Simulation summary

Crystal & Symmetry & System & experimental value & Functional & Remark & Result \\
\hline
benitoite-type BaSi$_4$O$_9$ & - & - & - & GW (G0W0 from HSE06) & - & calculated largest energy gap near the Fermi level 7.444 eV; calculated gap between the highest occupied and lowest unoccupied levels 7.444 eV \\
K$_3$ReC$_4$N$_4$O$_2$ & P$\bar{1}$ & B substitutional on C (site 1 of 2), 1 of 8 replaced & - & HISS & doubtful & calculated largest energy gap near the Fermi level 2.478 eV \\
TlBC$_4$N$_4$ & C2/c & - & - & SCAN+rVV10 & - & calculated largest energy gap near the Fermi level 5.825 eV; calculated gap between the highest occupied and lowest unoccupied levels 5.825 eV \\
Sr2SnO4 & P42/ncm & Br substituting for O (site 3 of 3), 1 in 16 & undoped Sr2SnO4 (Cmce): optical gap = 4.6 eV (roughly, at an unstated temperature, by optical absorption) & BLYP+D3(BJ) & - & calculated largest energy gap near the Fermi level 1.863 eV; calculated gap between the highest occupied and lowest unoccupied levels 0.000 eV \\
AsS$_2$ & P2$_1$ & - & - & LC-ωPBE & - & calculated largest energy gap near the Fermi level 6.882 eV; calculated gap between the highest occupied and lowest unoccupied levels 6.882 eV \\
beta-Sr$_2$SiO$_4$ & P2$_1$/c & Hf substitutional on Sr (8-fold site), 1 of 8 replaced & - & r2SCAN & - & calculated largest energy gap near the Fermi level 4.251 eV; calculated gap between the highest occupied and lowest unoccupied levels 0.597 eV \\
Cs$_2$LiIrBr$_6$ & P$\bar{3}$m1 & - & - & HSE06 & - & calculated largest energy gap near the Fermi level 3.208 eV; calculated gap between the highest occupied and lowest unoccupied levels 3.208 eV \\
MnGe$_2$Cl$_6$ & C2/m & neutral Cl vacancy (1-fold site), 27-atom simulation cell & - & HSE06 & doubtful: the moment doesn't fit the electron count, so bands are partly filled on this k-mesh & calculated largest energy gap near the Fermi level 3.591 eV; calculated gap between the highest occupied and lowest unoccupied levels 0.000 eV; M$_{tot}$ per cell 14.5 Bohr magnetons; highest spin magnetic moment among all atomic sites 4.564 Bohr magnetons \\
Sr2CuF6 & Cmce & Li substituting for Cu, 1 in 4 & - & DD-RSH-CAM & doubtful & calculated largest energy gap near the Fermi level 5.763 eV \\
ScNbO4 & C2/m & Fe substituting for Sc, 1 in 6 & ScNbO4 (P2/c): optical gap = 4.8 eV (from a fit with excitons, not a Tauc plot, at room temperature, by diffuse reflectance, on a powder) & PBEsol & - & calculated largest energy gap near the Fermi level 1.306 eV; calculated gap between the highest occupied and lowest unoccupied levels 1.306 eV \\
Cs$_3$Ca$_3$SeI$_8$ & P1 & intermediate pair configuration & - & PBEsol & - & calculated largest energy gap near the Fermi level 1.865 eV; calculated gap between the highest occupied and lowest unoccupied levels 1.865 eV \\
Pb6SSe2Te3 & P1 & neutral Pb vacancy (next to 4 Se and 2 Te), 24-atom cell & - & HSE06 & - & calculated largest energy gap near the Fermi level 0.858 eV; calculated gap between the highest occupied and lowest unoccupied levels 0.000 eV \\
GaAl$_6$P$_6$As & R3m & neutral As on the P site (site 6 of 6), 42-atom simulation cell & - & PBEsol & - & calculated largest energy gap near the Fermi level 1.235 eV; calculated gap between the highest occupied and lowest unoccupied levels 1.235 eV \\
In$_2$Al$_4$As$_3$Sb$_3$ & Cm & - & - & r2SCAN+D3(BJ)-ATM+SOC & - & calculated largest energy gap near the Fermi level 0.658 eV; calculated gap between the highest occupied and lowest unoccupied levels 0.658 eV \\
ordered Mg$_{0.5}$Hg$_{0.5}$Se & P1 & Li substitutional on Hg (site 1 of 2), 1 of 8 replaced & - & PBEsol & - & calculated largest energy gap near the Fermi level 0.704 eV; calculated gap between the highest occupied and lowest unoccupied levels 0.000 eV \\
Ca$_2$GeO$_4$ & Fddd & - & - & evGW0@r2SCAN & - & calculated largest energy gap near the Fermi level 6.094 eV; calculated gap between the highest occupied and lowest unoccupied levels 6.094 eV \\
wolframite-type ScTaO$_4$ & P2/c & Se substitutional on Ta, 1 of 4 replaced & - & AK13 & - & calculated largest energy gap near the Fermi level 2.320 eV; calculated gap between the highest occupied and lowest unoccupied levels 0.593 eV \\
SiO$_2$ & Pnnm & N substitutional on O (site 1 of 3), N doping level: 6.25% & undoped SiO2 (amorphous): band gap = 9.1 eV & TASK & - & calculated largest energy gap near the Fermi level 5.543 eV; calculated gap between the highest occupied and lowest unoccupied levels 1.973 eV \\
half-Heusler VCoGe & - & - & - & DD-r2SCANH & - & calculated largest energy gap near the Fermi level 1.175 eV; calculated gap between the highest occupied and lowest unoccupied levels 1.175 eV \\
Fr2PtCl6 & Fm-3m & - & - & HSE06 & - & calculated largest energy gap near the Fermi level 3.478 eV; calculated gap between the highest occupied and lowest unoccupied levels 3.478 eV \\
LiSc2TaO6 & R3 & - & - & HISS & - & calculated largest energy gap near the Fermi level 6.848 eV; calculated gap between the highest occupied and lowest unoccupied levels 6.848 eV \\
Li$_2$In$_2$SiS$_6$ & Cc & - & band gap = 3.61 eV (powder) & optB88-vdW & - & calculated largest energy gap near the Fermi level 2.155 eV; calculated gap between the highest occupied and lowest unoccupied levels 2.155 eV \\
ordered Mg$_{1.5}$Cd$_{0.5}$SnO$_3$ & Pm & neutral Mg vacancy (site 1 of 3), 24-atom simulation cell & - & rVV10 & - & calculated largest energy gap near the Fermi level 0.424 eV; calculated gap between the highest occupied and lowest unoccupied levels 0.424 eV \\
Zn$_2$CdTe$_3$ & Cmc2$_1$ & In substitutional on Zn, In doping level: 25% & - & AM05+U & - & calculated largest energy gap near the Fermi level 0.622 eV; calculated gap between the highest occupied and lowest unoccupied levels 0.000 eV \\